[r2SCAN meta-GGA] CdZn7Se2Te6 (Pmm2), +0.8% biaxial strain in the (010) plane: cell volume per atom = 28.1 Å³ per atom
[HSE06+D3] AgNCO (Cmcm), +0.8% biaxial strain in the (010) plane (remark: doubtful: it relaxed to a cell whose proportions differ from the given one's by over 8%): cell volume per atom = 16.1 Å³ per atom
[GAM] W3Ta intermetallic (Pmm2): cell volume per atom = 16.7 Å³ per atom
[HISS] Ga3AlN2Sb2 (Cmm2): cell volume per atom = 18.2 Å³ per atom
[SevenNet-l3i5+D3(BJ) (machine-learned potential)] Sc2Se2O6ClF (Pm): cell volume per atom = 16.5 Å³ per atom
[HSE06 hybrid DFT] SrAuCuGe2 (strontium gold copper germanide) (I-4m2), +2.25% equibiaxial strain in (001): cell volume per atom = 20.7 Å³ per atom
[HSE06 hybrid DFT] Ba2SrTl2AsP3 (Cm): cell volume per atom = 29.2 Å³ per atom
[DFT (PBEsol)] HgScAu2Si2 (mercury scandium gold silicide) (P-6m2), +4.5% equibiaxial strain in (0001): cell volume per atom = 18.5 Å³ per atom
[PET-OMat-S (machine-learned potential)] In3TaS4 (indium tantalum sulfide) (I-43m): cell volume per atom = 28.8 Å³ per atom
[r2SCAN meta-GGA] Y2Zn6Mg (P-3m1): cell volume per atom = 18.7 Å³ per atom
[HSEsol+SOC] Pb4SnSe2Te3 (R3m), -1.5% equibiaxial strain in (0001): cell volume per atom = 30.2 Å³ per atom
[WC] chalcopyrite MgSiP2 (I-42d), -0.75% uniaxial strain along [001]: cell volume per atom = 20.9 Å³ per atom [measured: unstrained MgSiP2 (I-42d): volume 20.65 Å³/atom (diffraction)]
[r2SCAN meta-GGA] Ru2Ni3 intermetallic (C2/m) (remark: doubtful): cell volume per atom = 12.0 Å³ per atom
[HSE03] LaBiFeAlO6 (R3) (remark: not the ground state): cell volume per atom = 11.6 Å³ per atom
[PET-OMAD-S (machine-learned potential)] SiC (P3m1), -1.5% equibiaxial strain in (11-20): cell volume per atom = 10.1 Å³ per atom [measured: unstrained SiC (R3m): volume 10.35 Å³/atom (diffraction)]
[DFT (PBEsol)] Al2GaB2P5 (Cm), [010] axis strained uniaxially by +3%: cell volume per atom = 16.7 Å³ per atom